DFT results

crystal	space group	case	functional	volume [Å^3/atom]	experimental value
PbSrTi2O6	Fm-3m	-	SevenNet-0 (machine-learned potential)	12.4	-
Ti3Ta2Nb2N7	R3m	at 3 GPa	PET-OMAD-S (machine-learned potential)	9.9	-
VWO5	I4mm	-	DFT (LDA)	16.2	-
Ca5ZnO6	Amm2	-	DFT (PBEsol)	15.2	-
MoC2	P6_3/mmc	-	DFT (PBEsol)	8.7	-
Y2Ge2O7 (yttrium pyrogermanate)	C2/m	-	DFT (PBE)	14.5	Y2Ge2O7 (P41212): volume 13.02 Å³/atom (diffraction)
LuTaPtZn	P4mm	-	PET-MAD-S 1.6 (machine-learned potential)	18.1	-
Ge4Si	Imma	-1.5% biaxial strain in the (010) plane	DFT (PBE)	22.7	-